Simulation summary

According to hybrid DFT (HSE06), Pd$_{5}$Ru$_{4}$ [I4/mmm] has a DOS near E$_{F}$ (about ±0.2 eV) of 0.983 states/eV per atom, a Hill shear modulus of 107.1 GPa, a Young's modulus (Voigt–Reuss–Hill average) of 279.2 GPa, a c$_{11}$ of 357.7 GPa, a c$_{12}$ of 146.5 GPa and a c$_{13}$ of 189.2 GPa. According to DFT (r2SCAN), WIrNi4 [F-43m] (-1.5% biaxial strain in the (001) plane, other dimensions held) has a DOS near E$_{F}$ (about ±0.2 eV) of 0.985 states/eV per atom, an energy relative to the unstrained structure of 12.06 meV atom⁻¹ and an average of the two in-plane principal stresses (tension taken as positive) of -11.14 GPa. In the lab, Fe2Lu (Fd-3m) shows an ordered moment of 1.7 μB (C15 cubic Laves, for Fe, neutron diffraction). According to r²SCAN+rVV10, Fe$_{2}$Lu [Fd-3m] has a DOS near E$_{F}$ (about ±0.2 eV) of 0.991 states/eV per atom, a spin polarisation of the electronic states near the Fermi level of -44.55 % and a largest single-site spin moment (m$_{max}$) of 2.256 μB. At the PBEsol+SOC level, ZnSe [P6$_{3}$/mmc] shows a DOS near E$_{F}$ (about ±0.2 eV) of 0.160 states/eV per atom and a Fermi-surface average of v$_{F}$ of 3.267 10⁵ m/s. At the DFT-LDA level, Ba2Ag4InSi3 [P-4m2] shows a DOS near E$_{F}$ (about ±0.2 eV) of 0.475 states/eV per atom. According to hybrid DFT (HSE06), AlPd$_{2}$Y [P6$_{3}$/mmc] (-1% biaxial strain in the (0001) plane) has a DOS near E$_{F}$ (about ±0.2 eV) of 0.444 states/eV per atom, an energy relative to the unstrained structure of 2.110 meV atom⁻¹ and an average of the two in-plane principal stresses (tension taken as positive) of -1.898 GPa. In experiments on SnFe3 (P63/mmc), the ordered moment is 2.2 μB (for Fe, saturation magnetisation). At the v2-sregTM level, SnFe$_{3}$ [Pm-3n] shows a DOS near E$_{F}$ (about ±0.2 eV) of 0.548 states/eV per atom, a spin polarisation of the electronic states near the Fermi level of -37.37 % and a largest single-site spin moment (m$_{max}$) of 2.649 μB. According to rVV10, Cu$_{3}$Pd$_{5}$ [P4/mmm] (+0.75% shear strain between [100] and [001]) has a DOS near E$_{F}$ (about ±0.2 eV) of 1.093 states/eV per atom. According to hybrid DFT (HSE06), AlCo$_{2}$Si$_{2}$ [P-3m1] (-3% biaxial strain in the (0001) plane) has a DOS near E$_{F}$ (about ±0.2 eV) of 0.188 states/eV per atom. According to BLYP, Ni$_{4}$LaSi [Cmmm] has a DOS near E$_{F}$ (about ±0.2 eV) of 0.605 states/eV per atom. At the SOGGA level, MnCrSe$_{4}$ [C2/m] shows a DOS near E$_{F}$ (about ±0.2 eV) of 0.383 states/eV per atom, a spin polarisation of the electronic states near the Fermi level of 55.77 % and a largest single-site spin moment (m$_{max}$) of 3.002 μB. According to LDA (VWN), Zn$_{2}$Ta [Fd-3m] has a DOS near E$_{F}$ (about ±0.2 eV) of 0.405 states/eV per atom.